r2SCAN run on Ruddlesden-Popper Ba2SnO4 [I4/mmm], -1% uniaxial strain along [001] finished: total energy per atom referenced to zero strain = 0.907 meV/atom, uniaxial stress (tension positive) = -1.664 GPa
LDA run on Rh [P63/mmc] finished: electronic DOS in a window of about ±0.2 eV centered on the Fermi energy = 1.375 states/eV per atom, energy relative to fcc = 21.49 meV/atom
r2SCAN run on monoclinic AgHgPS4 [Pc] finished: relative permittivity ε_r (electronic contribution, averaged over directions) = 6.605, mean long-wavelength refractive index = 2.570
HSE06 run on Ag3VTe4 [P-43m] finished: calculated smallest direct gap = 1.398 eV, harmonic mean of the directional hole effective masses = 0.455 m₀
PET-MAD-S 1.6 (machine-learned potential) run on TaNb2Au6 [R-3m] finished: cell volume per atom = 17.2 Å3/atom
r2SCAN+rVV10 run on orthorhombic PbO2 (plumbic oxide) [Pnma] finished: cell volume per atom = 13.1 Å3/atom; vs observed: PbO2 (P42/mnm): volume 13.88 Å³/atom (diffraction)
HSE06 run on monoclinic Mg-Pt-Ni compound MgPt2Ni [C2/m] (remark: doubtful) finished: cell volume per atom = 14.4 Å3/atom
MACE-MPA-0 (machine-learned potential) run on rhombohedral Ca-Cu-Zn compound Ca2CuZn3 [R-3m] finished: polycrystalline shear modulus in the Voigt-Reuss-Hill approximation = 24.76 GPa, Young's modulus (Voigt–Reuss–Hill average) = 63.98 GPa, C11 = 82.56 GPa, C12 = 34.29 GPa, C13 = 34.88 GPa, C33 = 88.03 GPa